PBEsol gives Al3As2Sb (No. 44) (under uniaxial strain of +2.4% in the [100] direction, other dimensions fixed) a mean nearest-neighbour distance of 2.505 Å, a distance from antimony to the closest atom in its first coordination shell of 2.652 Å and a longest center-to-vertex distance in the Sb coordination polyhedron of 2.670 Å. GW (G0W0 from PBE) gives SrHCl (No. 129) a calculated min. direct gap of 6.164 eV. LDA predicts that Ba3CrN3 (P63/m) (at 5 GPa) has a calculated band gap of 0.00 eV. PBE+D3(BJ) predicts that Ag3Zn3Sn2 (No. 25) (remark: doubtful) has a density of states within about 0.2 eV of the Fermi energy of 0.336 states/eV per atom. optB86b-vdW gives CoPt2Ni (No. 65) (remark: not the ground state) a density of states within about 0.4 eV of the Fermi energy of 1.560 states/eV per atom and a largest on-site spin moment of 1.767 Bohr magnetons. PET-OMAD-S (machine-learned potential) gives ZrTi3Si4 (No. 6) a B_0 of 143 GPa. HSE06@PBE predicts that MgCd2ZnS4 (No. 156) (uniaxial [11-20] strain of -2.4%) has a calculated band gap of 2.56 eV. PBE gives Ag3In (P-6m2) a cell parameter a of 3.089 Å, a unit-cell edge length c of 9.443 Å, a theoretical density of 9.330 g/cm3, a mean nearest-neighbour distance of 2.932 Å and a minimum pair distance r_min around Ag sites of 2.905 Å. PBE+D3 gives trigonal Te (No. 152) (-1.6% (0001) biaxial strain) a volume of 33.0 Å³ per atom. In experiments on unstrained Te (P3121), the volume is 33.94 Å³/atom (diffraction). PBE predicts that Ge5Sn (No. 189) (remark: without LO-TO splitting) has a highest-frequency Γ mode without LO–TO splitting of 272 cm-1. PW91 predicts that CoCu (No. 187) (-2.4% (11-20) biaxial strain) has a density of states within about 0.2 eV of the Fermi energy of 1.023 states/eV per atom, an average v_F of 3.127 10⁵ m/s, a degree of spin polarisation around E_F of -66.62 % and a largest on-site spin moment of 1.617 Bohr magnetons. PBE0@PBE predicts that zinc-blende GaAs (shear strain of +4.5% between the [110] and [001] directions) has a calculated band gap of 1.48 eV. In experiments on unstrained GaAs (F-43m), the band gap is 1.4 eV (300 K). PBE predicts that AlSc3O6 (No. 146) has a theoretical density of 3.899 g/cm3, a mean nearest-neighbour distance of 1.986 Å, a cell parameter a of 5.224 Å, a unit-cell edge length c of 13.94 Å and an average distance from the Al site to its 6 nearest neighbors of 1.961 Å. AM05 gives TlLi2CuO2 (No. 107) a volume of 12.6 Å³ per atom. PBE+D3(BJ) gives rock-salt AgCl (Fm-3m) (+3% biaxial strain in the (110) plane) a volume of 21.5 Å³ per atom. In the lab, unstrained AgCl (Fm-3m) shows a volume of 21.33 Å³/atom (diffraction). HSE06@PBE gives GeSi2O6 (No. 21) (uniaxial [010] strain of +1%) a calculated min. direct gap of 6.433 eV. PBEsol gives Pb3VMnO8 (No. 160) a magnetic moment of 0.15 μB/atom. r²SCAN+rVV10 predicts that HfSiS (No. 129) (in the HfSiSe lattice) (remark: doubtful) has a density of states within about 0.2 eV of the Fermi energy of 0.106 states/eV per atom. PBE predicts that hexagonal NiSb (-0.75% (0001) biaxial strain) has a density of states within about 0.2 eV of the Fermi energy of 0.538 states/eV per atom, an average v_F of 6.507 10⁵ m/s, a strain-induced change in total energy of 1.050 meV atom⁻¹ and a mean biaxial stress (tension positive) of -1.514 GPa. PBE predicts that Zn3SeTe2 (No. 164) has a volume of 22.7 Å³ per atom. GFN1-xTB (tight binding) gives Ga4PAs3 (No. 38) (+3% biaxial strain parallel to (001), zero out-of-plane strain) a strain-induced change in total energy of 16.41 meV atom⁻¹ and a mean biaxial stress (tension positive) of 3.469 GPa. PBEsol gives Ge3SiC2 (P3m1) (at 8 GPa) a volume of 15.2 Å³ per atom. LAK gives WMoN2 (Amm2) (remark: doubtful: it includes the strain energy of another functional's geometry) an energy relative to the P-6m2 ordering with 25% unlike pairs of 5.868 meV atom⁻¹. LDA gives rock-salt VC (Fm-3m) (+2% biaxial strain in the (001) plane) a volume of 8.8 Å³ per atom. When unstrained VC (Fm-3m) is measured, the volume is 9.14 Å³/atom (diffraction). PBEsol predicts that YScAlN3 (Imm2) (-2% biaxial strain in the (010) plane) has a cell parameter a of 3.079 Å, a cell parameter along the b axis of 4.698 Å, a unit-cell edge length c of 9.253 Å, a theoretical density of 5.034 g/cm3, a mean nearest-neighbour distance of 2.112 Å and a distance from scandium to the closest atom in its first coordination shell of 2.112 Å. PBEsol gives a 2D form of CrGaS2Br2 a magnetic moment of 0.50 μB/atom. PBEsol predicts that SnGeSTe (No. 160) (-2.4% (0001) biaxial strain) has a lowest optical-branch frequency at the BZ center (negative for an imaginary mode) of 72.22 cm-1. HSEsol predicts that HgCd3S3Te (Cm) has a calculated band gap of 0.86 eV. PET-OMat-S (machine-learned potential) gives GaAlO3 (No. 146) (+2.25% biaxial strain parallel to (0001), zero out-of-plane strain) a strain-induced change in total energy of 15.19 meV atom⁻¹ and a mean biaxial stress (tension positive) of 10.52 GPa. PBEsol gives half-Heusler HfNiSi (external pressure of 16 GPa) a volume of 14.5 Å³ per atom. PBEsol predicts that W3Mo (P2/m) has a distance from molybdenum to the closest atom in its first coordination shell of 2.724 Å and a longest center-to-vertex distance in the Mo coordination polyhedron of 2.729 Å. MACE-MPA-0 (machine-learned potential) gives hcp Ru (-3.6% (11-20) biaxial strain) a strain-induced change in total energy of 89.19 meV atom⁻¹ and a mean biaxial stress (tension positive) of -29.11 GPa.